DFT results

Calculations on rhombohedral AgBiSbI (R3m) with PBE (remark: doubtful: it includes the strain energy of another functional's geometry) yield a formation energy per atom of -0.11 eV/atom.
Calculations on tetragonal CrTiHfN3 (I4mm) with BLYP yield a formation energy per atom of -1.50 eV/atom.
Calculations on rhombohedral AuGaNI (R3m) with PBEsol yield a formation energy per atom of 0.18 eV/atom.
With PET-MAD-S 1.6+D3(BJ) (machine-learned potential), we obtain for trigonal PbHgSe2 (P3m1) a formation energy per atom of -0.32 eV/atom.
With PBE, we obtain for Cu2SSe (P-6m2) a formation energy per atom of -0.04 eV/atom.
With PET-MAD-S 1.6+D3(BJ) (machine-learned potential), we obtain for trigonal ordered Ga0.75In0.25Sb (P3m1) a formation energy per atom of -0.19 eV/atom.
With SevenNet-0 (machine-learned potential), we obtain for orthorhombic Sc2GaAl2P5 (Imm2) a formation energy per atom of -0.71 eV/atom.
Calculations on ZrIn3N4 (Pm-3m) with PBEsol yield a formation energy per atom of -0.21 eV/atom.
With PBE+U, we obtain for tetragonal Ba3Fe2O5F2 (I4/mmm) a formation energy per atom of -2.83 eV/atom.
Calculations on trigonal CuGaSeTe (P3m1) with PBE+D3(BJ) yield a formation energy per atom of -0.05 eV/atom.
Calculations on eta2-AlCu (C2/m) with PET-MAD-S 1.6 (machine-learned potential) yield a formation energy per atom of -0.23 eV/atom. Measurements on it find a formation enthalpy of -9.8 kcal/mol (298 K).
Calculations on orthorhombic AlTa2C3 (Cmcm) with LDA yield a formation energy per atom of -0.37 eV/atom.
Calculations on trigonal Cd6SSe5 (P3m1) with PET-MAD-S 1.6 (machine-learned potential) yield a formation energy per atom of -0.77 eV/atom.
Calculations on rhombohedral ordered In0.125Al0.875P (R3m) with PET-MAD-S 1.6 (machine-learned potential) yield a formation energy per atom of -0.68 eV/atom.
Calculations on orthorhombic NaCuCoO2 (Pnma) with PBE+U yield a formation energy per atom of -1.06 eV/atom.
With LDA, we obtain for orthorhombic AuScH4 (Cmmm) (remark: doubtful: it includes the strain energy of another functional's geometry) a formation energy per atom of -0.20 eV/atom.
With SevenNet-0 (machine-learned potential), we obtain for rhombohedral TaSi4C5 (R3m) a formation energy per atom of -0.22 eV/atom.
Calculations on cristobalite-type GeO2 (P41212) with MACE-MPA-0+D3(BJ) (machine-learned potential) yield a formation energy per atom of -1.81 eV/atom. In the lab, GeO2 (P3121) shows a formation enthalpy of -550 kJ/mol (298 K, thermochemical tables).
With PBEsol, we obtain for orthorhombic Ba2FeSnO6 (Pmmm) a formation energy per atom of -2.13 eV/atom.
Calculations on tetragonal TaVCN (P4/mmm) with LDA yield a formation energy per atom of -0.95 eV/atom.
With SCAN, we obtain for hexagonal Li3As (P63/mmc) a formation energy per atom of -0.80 eV/atom. As measured, it has a formation enthalpy of -340 kJ/mol.
Calculations on tetragonal ordered Sn0.1Si0.4Ge0.5 (I-4) with AM05 (remark: doubtful: it includes the strain energy of another functional's geometry) yield a formation energy per atom of 0.03 eV/atom.
Calculations on hexagonal Ca2PBr (P-6m2) with r2SCAN yield a formation energy per atom of -1.60 eV/atom.
With PBEsol, we obtain for monoclinic ordered W0.5Mo0.5O3 (P21/m) a formation energy per atom of -2.10 eV/atom.